According to r2SCAN, VMnCsCl$_6$ (space group P312) has a unit-cell edge length a of 6.398 Å and a unit-cell edge length c of 7.866 Å. At the PBEsol level, $\mathrm{Cr_{Nb}}$ in cerium niobate (space group C2/c) (1-in-4 replacement) shows a unit-cell edge length a of 6.917 Å, a b-axis lattice constant of 11.03 Å, a unit-cell edge length c of 5.056 Å, a mean distance between the dopant and its 4 nearest neighbours of 1.944 Å and a relative change in mean atomic volume of -3.070 %. At the HSE06+D3 level, ordered GaSe$_{0.375}$S$_{0.625}$ (space group P3m1) shows a unit-cell edge length a of 3.646 Å and a unit-cell edge length c of 32.06 Å. According to r2SCAN, Pt substituting for Li in LiIrPb2O6 (space group R3) (1 in 4) has a unit-cell edge length a of 5.629 Å, a unit-cell edge length c of 13.63 Å, a mean distance between the dopant and its 3 nearest neighbours of 2.090 Å and a relative change in mean atomic volume of -0.777 %. At the r2SCAN level, In substituting for Ga (11-fold site) in YZnGa5 (space group P4/mmm) (1 in 20) shows a unit-cell edge length a of 4.420 Å, a unit-cell edge length c of 6.853 Å, a mean distance between the dopant and its 11 nearest neighbours of 3.053 Å and a relative change in mean atomic volume of 1.425 %. At the r2SCAN level, Li2ReO3 (space group R-3c) shows a unit-cell edge length a of 4.986 Å and a unit-cell edge length c of 14.83 Å. Experiment gives it a = 4.971, c = 14.788 Å (neutron powder diffraction). At the r2SCAN level, ordered In$_{0.75}$Al$_{0.25}$As (space group I$\bar{4}$2m) shows a unit-cell edge length a of 6.001 Å and a unit-cell edge length c of 11.96 Å. At the r2SCAN level, $\mathrm{Mo_{Cu}}$ in cupric oxide (space group P4$_2$/mmc) (1-in-16 replacement) shows a unit-cell edge length a of 2.895 Å, a unit-cell edge length c of 5.221 Å, a mean distance between the dopant and its 4 nearest neighbours of 1.981 Å and a relative change in mean atomic volume of 1.943 %.